{"formula": "Mo", "sg": "Fm-3m", "xc": "MACE-MPA-0 (machine-learned potential)", "cell volume per atom [Å³/atom]": 16, "measured": "Mo (Im-3m): volume 15.58 Å³/atom (diffraction)"}
{"formula": "MnPdNi", "sg": "C2/m", "case": "at 5 GPa", "xc": "r2SCAN", "cell volume per atom [Å³/atom]": 13}
{"formula": "Al2Hg5", "sg": "C2/c", "xc": "v2-sregTM", "density of states N(E) averaged over approximately E_F ± 0.4 eV [states/eV per atom]": 0.356}
{"formula": "Gd2SbO2", "sg": "I4/mmm", "xc": "PBEsol", "crystallographic density D_x [g/cm^3]": 7.928, "average nearest-neighbour interatomic distance [angstrom]": 2.487, "lattice parameter a [angstrom]": 3.844, "lattice parameter c [angstrom]": 13.28, "average nearest-neighbor distance at the 4-coordinate Gd site [angstrom]": 2.240, "measured": "a = 3.89 Å (single crystal, 293 K, single-crystal X-ray diffraction)"}
{"formula": "LuAgP2", "sg": "P4/nmm", "case": "on the lattice of LuCuP2", "xc": "HSE06", "density of states N(E) averaged over approximately E_F ± 0.2 eV [states/eV per atom]": 0.163}
{"formula": "CN2Zn", "sg": "R-3m", "xc": "TM", "cell volume per atom [Å³/atom]": 11, "measured": "CN2Zn (I-42d): volume 13.16 Å³/atom (293 K, diffraction)"}
{"formula": "Cu5Ir", "sg": "R32", "xc": "PET-OMat-S (machine-learned potential)", "formation energy [eV/atom]": 0.1}
{"formula": "Mg5S4SnTe2", "sg": "P3m1", "xc": "WC", "formation energy [eV/atom]": -1.0}
{"formula": "La2Ni4GaAl3", "sg": "P-4m2", "xc": "HSE06", "remark": "without LO-TO splitting", "highest Γ-point phonon frequency [cm^-1]": 312}
{"formula": "MgAgCd2Te4", "sg": "Ama2", "case": "on the lattice of MgAgZn2Te4", "xc": "r2SCAN+SOC", "density of states N(E) averaged over approximately E_F ± 0.4 eV [states/eV per atom]": 0.377}
{"formula": "Ge2PbSn", "sg": "Pmc21", "xc": "mBEEF", "remark": "doubtful: it includes the strain energy of another functional's geometry", "formation energy [eV/atom]": 0.2}
{"formula": "PtAu", "sg": "Pm-3m", "xc": "LDA", "density of states N(E) averaged over approximately E_F ± 0.2 eV [states/eV per atom]": 0.732, "Fermi-surface average of v_F [10⁵ m/s]": 4.654}
{"formula": "CrSi2", "sg": "Fddd", "case": "+2.25% [010]/[100] shear strain", "xc": "PBEsol", "reflectivity R(λ = 589 nm) [%]": 47.80, "index of refraction at 589 nm": 4.028, "imaginary part of the refractive index at 589 nm": 2.363, "index of refraction at 193 nm": 2.073, "imaginary part of the refractive index at 193 nm": 3.969, "measured": "CrSi2 (P6222): refractive index 2.732 (at 619.9 nm, polycrystalline film)"}
{"formula": "Mo2O7Y2 pyrochlore", "case": "-0.8% uniaxial strain parallel to [001]", "xc": "SevenNet-l3i5 (machine-learned potential)", "ΔE vs. the undeformed cell [meV atom⁻¹]": 0.458, "uniaxial stress (+ tensile, − compressive) [GPa]": -1.416}
{"formula": "ordered PtS0.25Se1.5Te0.25", "sg": "P3m1", "xc": "r2SCAN+SOC", "remark": "doubtful: it includes the strain energy of another functional's geometry", "formation energy [eV/atom]": -0.4}
{"formula": "O3Se", "sg": "Cmcm", "xc": "OFR2", "calculated bandgap [eV]": 2.4}